Calculated properties

At the PBE0@PBE level, trigonal trimagnesium diantimonide (at 2 gigapascals) shows a theoretical direct band gap of 2.413 eV.

Experiment gives unstrained SrTe (Fm-3m) a smallest direct gap of 3.6 eV (optical spectroscopy). According to PBE0@PBE, rock-salt strontium monotelluride (-1.2% isotropic strain within the (110) plane) has a theoretical direct band gap of 3.842 eV.

Measurements on ZnS (sphalerite, F-43m) at ambient pressure find a band gap of 3.54 eV (298 K). According to B3LYP, cubic zinc(II) sulfide (at 6 gigapascals) has a theoretical direct band gap of 3.953 eV.

At the HSE03 level, trigonal ordered Hg₀.₅Zn₀.₅Se (space group P3m1, no. 156) shows a theoretical direct band gap of 0.640 eV.

At the GW (G₀W₀@PBE) level, trigonal AlBP₂ (space group P3m1, no. 156) shows a theoretical direct band gap of 2.061 eV.

According to DFT (PBEsol), marcasite-type osmium diphosphide (space group Pnnm, no. 58) has a theoretical direct band gap of 1.114 eV.

According to DFT (r2SCAN), half-Heusler niobium iron antimonide has a theoretical direct band gap of 1.390 eV.

At the HSE06@PBE level, orthorhombic barium diiodide shows a theoretical direct band gap of 4.115 eV.

According to DFT (PBEsol), MgZn2Te3 (space group P3m1) has a theoretical direct band gap of 1.303 eV.

Experiment gives Al2GaN3 (alloy, P63mc) a band gap of 4.87 eV (film, optical transmittance and reflectance). At the HSE06@PBE level, tetragonal Al₂GaN₃ (space group I4/mmm, no. 139) (+3% uniaxial strain parallel to [100]) shows a theoretical direct band gap of 4.233 eV.

According to PBE0, NaZnN (space group F-43m) has a theoretical direct band gap of 1.025 eV.

In the lab, unstrained GaAs (F-43m) shows a band gap of 1.43 eV (bulk). According to HSE06@PBE, cubic gallium monoarsenide (-3% isotropic strain within the (001) plane) has a theoretical direct band gap of 1.398 eV.

According to HSE06@PBE, tetragonal AlBAs₂ (space group P4̄m2, no. 115) ((001)-plane biaxial strain: +2%, cell clamped out of plane) has a theoretical direct band gap of 1.416 eV.

According to DFT (PBEsol), tetragonal HgK₂O₂ (space group I4/mmm, no. 139) has a theoretical direct band gap of 2.188 eV.

Measurements on Ag2S (P21/c) find a band gap of 1.14 eV. At the hybrid DFT (HSE06) level, cubic silver(I) sulfide (Ag₂S) (space group Pn3̄m, no. 224) shows a theoretical direct band gap of 2.469 eV.

According to B3LYP, α-magnesium dihydride (space group P4₂/mnm, no. 136) has a theoretical direct band gap of 6.475 eV.

In the lab, unstrained BeTe (F-43m) shows a smallest direct gap of 4.1 eV (298 K). According to DFT (PBEsol), BeTe (space group F-43m) (+1% uniaxial strain along [111]) has a theoretical direct band gap of 3.457 eV.

At the HSEsol level, tetragonal ordered InP₀.₅As₀.₅ (space group P4̄m2, no. 115) shows a theoretical direct band gap of 0.824 eV.

Experimentally, SnO2 (P42/mnm) has a band gap of 3.6 eV (300 K, optical). At the GW (G₀W₀@PBE) level, trigonal tin(IV) oxide (SnO₂) (space group P3̄m1, no. 164) shows a theoretical direct band gap of 3.269 eV.

At the DFT (PBEsol) level, trigonal TiSiC₂ (space group P3m1, no. 156) shows a theoretical direct band gap of 1.027 eV.

Measurements on LiI (Fm-3m) find a band gap of 5.9 eV. At the GW (G₀W₀@PBE) level, CsCl-type lithium iodide shows a theoretical direct band gap of 3.429 eV.

At the DFT-LDA level, cubic dilithium sulfide ((110)-plane biaxial strain: +3%, cell clamped out of plane) shows a theoretical direct band gap of 3.797 eV.

In experiments on In0.5Al0.5N (alloy, wurtzite, P63mc), the optical gap is 2.56 eV (film, sputtered on sapphire, degenerate n-type 10^20-10^21 cm-3, Burstein-Moss shifted). According to DFT-LDA, rhombohedral ordered In₀.₅Al₀.₅N (space group R3m, no. 160) ((0001)-plane biaxial strain: +1%, cell clamped out of plane) has a theoretical direct band gap of 0.903 eV.

When InN (P63mc) is measured, the band gap is 0.67 eV. According to PBE0, hexagonal indium mononitride has a theoretical direct band gap of 1.382 eV.